DFT results

Q: What does LDA give for atokite (Pd3Sn)?
A: The formation energy per atom is -0.55 eV atom⁻¹.

Task: estimate the GGA-PBEsol result for monoclinic Cd5Mg2STe6 [Cm].
Answer: formation energy per atom -0.53 eV atom⁻¹

Task: estimate the HSE result for orthorhombic RuCo2GeSi2 [Amm2].
Answer: density of states within about 0.2 eV of the Fermi energy 0.197 states/eV per atom, spin polarisation near the Fermi level 21.66 % and largest local magnetic moment (spin contribution) 1.246 μB

Task: estimate the HISS result for SrRh2SiGe [Cm].
Answer: density of states within about 0.4 eV of the Fermi energy 0.207 states/eV per atom

Q: What does GGA-PBEsol give for orthorhombic KAu2PSe4 [I222]?
A: The volume per atom is 26.9 A^3/atom.

Task: estimate the LDA result for B4N2PSb [Cm].
Answer: density of states within about 0.2 eV of the Fermi energy 0.146 states/eV per atom

Task: estimate the HSEsol result for orthorhombic MoRuCoAl [Pmmm].
Answer: calculated energy band gap 0.00 eV

Task: estimate the HSE06+BSE result for triclinic CaZrSiGeO7 [P1] (under biaxial strain of -1.6% in the (001) plane).
Answer: binding energy of the lowest Q = 0 exciton 1.003 eV, lowest bright exciton energy 5.555 eV and index of refraction at 589 nm (excitons included) 1.916

Task: estimate the LDA result for MnO4 [P2/m] (no spin).
Answer: density of states within about 0.4 eV of the Fermi energy 0.676 states/eV per atom

Task: estimate the GGA-PBEsol result for monoclinic In2Si2S5O [Cm] (remark: doubtful).
Answer: mean clamped-ion dielectric constant 7.471 and long-wavelength index of refraction (isotropic average) 2.733

Q: What does GLLB-SC give for GeH3BCl5NSi [P21/m] (at 2 GPa)?
A: The calculated energy band gap is 7.64 eV.

Q: What does RPA@r2SCAN give for tetragonal Co2TiSi2 [I4/mmm]?
A: The formation energy per atom is -0.48 eV atom⁻¹.

Task: estimate the MS1 result for monoclinic YScTl2Te4 [P2/m].
Answer: harmonic average of the effective mass of holes over crystal directions 0.189 m₀

Q: What does MACE-MPA-0 (machine-learned potential) give for rhombohedral Nb4W2CoPt [R-3m]?
A: The C44 is 56.42 GPa, the ν (Hill average) is 0.373, the polycrystalline P-wave velocity is 4.913 km s⁻¹, the vt (polycrystal) is 2.210 km s⁻¹ and the Debye temperature ΘD from the average sound velocity is 292.0 K.

Task: estimate the SCAN+rVV10 result for tetragonal AgCuBi [I4/mmm] (+2.4% [100] uniaxial strain).
Answer: density of states within about 0.2 eV of the Fermi energy 0.428 states/eV per atom, strain energy per atom 2.431 meV atom⁻¹ and σ_uniaxial (tensile > 0) 1.649 GPa

Q: What does GGA-PBEsol give for Co2PdGeSi2 [P4/mmm]?
A: The magnetic moment is 0.16 Bohr magnetons per atom.

Q: What does r2SCAN+D3(BJ) give for rhombohedral SrPbF6 [R-3]?
A: The volume per atom is 13.3 A^3/atom.
In the lab, SrPbF6 (P42/mmc) shows a volume of 15.20 Å³/atom (diffraction).

Task: estimate the GGA-PBEsol result for cubic Lu3TlC [Pm-3m].
Answer: density of states within about 0.2 eV of the Fermi energy 0.118 states/eV per atom

Task: estimate the PBEsol+D3 result for Bi [P63/mmc].
Answer: density of states within about 0.2 eV of the Fermi energy 0.597 states/eV per atom and average Fermi velocity 12.64 10⁵ m/s

Q: What does GAM give for Ba3Nb2TiO9 [P-3m1]?
A: The density of states within about 0.4 eV of the Fermi energy is 0.275 states/eV per atom.

Q: What does MACE-MPA-0 (machine-learned potential) give for hexagonal Nb4B2TiSe [P-6m2]?
A: The softest optical mode frequency at q = 0 (negative if unstable) is 49.19 cm⁻¹.

Task: estimate the GGA-PBEsol result for monoclinic Ga2Al4P5As [Cm] (under biaxial strain of +3% in the (001) plane).
Answer: harmonic average of the effective mass of holes over crystal directions 0.272 m₀, strain energy per atom 16.54 meV atom⁻¹ and half-trace of the in-plane stress tensor (compression negative) 4.171 GPa

Task: estimate the rev-vdW-DF2 result for monoclinic ordered MoS0.5Se1.5 [P21/m].
Answer: volume per atom 19.9 A^3/atom

Q: What does r2SCAN+D3(BJ) give for Ga5H9 [I4mm] (at 2 GPa)?
A: The absorption edge at α = 10 μm⁻¹ is 2.860 eV, the reflectance at 589 nm is 20.11 %, the 589 nm refractive index is 2.626, the 589 nm extinction coefficient is 0.000, the 193 nm refractive index is 1.492 and the 193 nm extinction coefficient is 1.641.

Q: What does GGA-PBEsol give for Hf3Ti3Ir2 [R32]?
A: The formation energy per atom is -0.52 eV atom⁻¹.

Task: estimate the r²SCAN result for trigonal Mg3Ga3Si2SbO14 [P321].
Answer: volume per atom 11.1 A^3/atom

Task: estimate the OFR2 result for tetragonal HfZnBi [I4/mmm] (+4.5% shear deformation between [110] and [001]).
Answer: density of states within about 0.2 eV of the Fermi energy 0.462 states/eV per atom

Task: estimate the GGA-PBEsol result for orthorhombic InAl2P3 [Imm2] (at the lattice parameters of InAl2As3).
Answer: Debye temperature ΘD from the average sound velocity 408.8 K

Q: What does GGA-PBEsol give for trigonal Zn3STe2 [P3m1] (+1% [1-100] uniaxial strain) (remark: doubtful: the gap is so narrow that the bands may be inverted)?
A: The harmonic average of the effective mass of holes over crystal directions is 0.222 m₀.

Q: What does MACE-MPA-0 (machine-learned potential) give for tetragonal MgAuAg [I4mm]?
A: The softest optical mode frequency at q = 0 (negative if unstable) is 94.39 cm⁻¹.

Q: What does r2SCAN+rVV10 give for tetragonal CS2 [P42/mnm] (at a pressure of 6 GPa)?
A: The volume per atom is 18.9 A^3/atom.

Q: What does TM give for rhombohedral NiO [R-3m] (+0.75% [1-100] uniaxial strain)?
A: The calculated energy band gap is 1.56 eV.
In the lab, unstrained NiO (R-3m) shows a band gap of 3.5 eV (4 K, optical reflectivity).